When Co9Ta2W (R-3m, no. 166) is calculated with EAM (force field), the atomic volume is 12.2 Å³/atom.
When the (100) surface of Ru2Sb2TeS (P21) (11.9 Å film) is calculated with PBE (remark: doubtful), the work function is 4.60 eV.
We ran PBEsol on beta-N4Si3(0001) surface (slab thickness = 5.8 Å) and found that its mean distance to the closest neighbouring atom is 1.663 Å, its slab thickness between the outermost nuclei is 4.835 Å and its minimum interatomic distance is 1.612 Å.
We ran PBE on In substituting for Pb (site 1 of 2) in Pb4SnSe5 (I4/mmm) (25% In) and found that its calculated HOMO-LUMO energy gap ΔE_HL is 0.000 eV.
When GeMoO6Sr(11-20) surface (P312, no. 149) (slab thickness = 5.2 Å) is calculated with PET-OMat-S (machine-learned potential), the surface energy per unit area is 0.43 J m⁻².
We ran PBE on a (100) film of SnGe (about 11 Å thick) and found that its calculated band gap is 0.00 eV.
We ran AM05 on A15 V3Sn (Pm-3n) and found that its ΔE_f is -0.12 eV/atom. Measurements on it find a formation enthalpy of -66.9 kJ/mol (cubic, 298 K).
When NbO5Ta(0 1 0) surface (P21/m, no. 11) (slab thickness = 7.7 Å) is calculated with PBE, the CBM depth below vacuum is 4.04 eV.
We ran PBE on loellingite As2Fe and found that its a is 5.313 Å, its b lattice parameter is 6.000 Å and its lattice parameter c is 2.892 Å. In the lab, As2Fe (Pnnm) shows a = 5.301, b = 5.986, c = 2.882 Å (diffraction, on the paper's own axes).
When AuPtSn8(0 1 0) surface (C222, no. 21) (slab thickness = 5.9 Å) is calculated with PET-MAD-S 1.6 (machine-learned potential), the surface energy per unit area is 0.34 J m⁻².
We ran r2SCAN on the (110) surface of AgTaS3 (Cmcm) (13.0 Å film) and found that its CBM depth below vacuum is 5.27 eV.
When a C_N center (site 3 of 4) in Ge3N4 (P31c, no. 159) (substitution level 1/16) is calculated with AM05 (remark: doubtful), the net spin magnetic moment per cell is 0.499 μB and the maximum site-projected spin moment is 0.188 μB.
When a freestanding sheet of alpha-HgI2 (5-layer-thick film) is calculated with r2SCAN+D3(BJ), the valence band maximum below the vacuum level is 6.26 eV.
When Bi substituting for Ta in TaNbS3Se (P3m1) (1 in 4) is calculated with PBE+D3(BJ) (remark: doubtful), the density of states within about 0.4 eV of the Fermi energy is 0.524 states/eV per atom.
We ran LDA on C54-Si2Ti(1 0 0) surface (slab thickness = 7.1 Å) and found that its density of states within about 0.2 eV of the Fermi energy is 0.643 states/eV per atom.
We ran MACE-MPA-0 (machine-learned potential) on Al4Ni(1 1 0) surface (I4/m, no. 87) (slab thickness = 13.0 Å) and found that its surface energy per unit area is 0.48 J m⁻².
We ran PET-OMAD-S (machine-learned potential) on Mo2W(0 0 1) surface (Cmcm, no. 63) (slab thickness = 11.1 Å) and found that its surface energy per unit area is 3.17 J m⁻².
When an O_N center in CN2Ta4 (I4/mmm, no. 139) (25% O doping) is calculated with LDA (VWN), the density of states within about 0.4 eV of the Fermi energy is 0.397 states/eV per atom.
When a freestanding sheet of GeSb2Se2Te2 (R3m, no. 160) (1-layer slab) is calculated with rev-vdW-DF2 (remark: doubtful), the valence band maximum below the vacuum level is 5.90 eV.
We ran PBEsol on a V_Mg^{0} center in MgPb2S2Se (C2/m, no. 12) (30-atom cell, μ_i = μ_i(pure element)) (remark: doubtful: it includes the strain energy of another functional's geometry) and found that its E_form is 3.52 eV.
When the (100) surface of YSc2InN4 (I-4m2) (11.6 Å film) is calculated with RPBE, the CBM depth below vacuum is 2.22 eV.
We ran HSE06@PBE on hexagonal SeZn(11-20) surface (slab thickness = 8.0 Å) and found that its calculated smallest valence-to-conduction band gap at the same k-point is 3.188 eV. Experiment gives bulk SeZn (wurtzite, P63mc) a band gap of 2.8 eV.
We ran PET-OMAD-S (machine-learned potential) on a N_Se center (next to 3 Nb) in NbS2Se2W (P3m1, no. 156) (substitution level 1/8) (remark: doubtful: it includes the strain energy of another functional's geometry) and found that its substitution energy E_sub is 0.62 eV.
We ran PBEsol on orthorhombic GeN2Zn (Pna21, no. 33) and found that its atomic volume is 11.3 Å³/atom. Measurements on GeN2Zn (Pna21) find a volume of 11.40 Å³/atom (diffraction).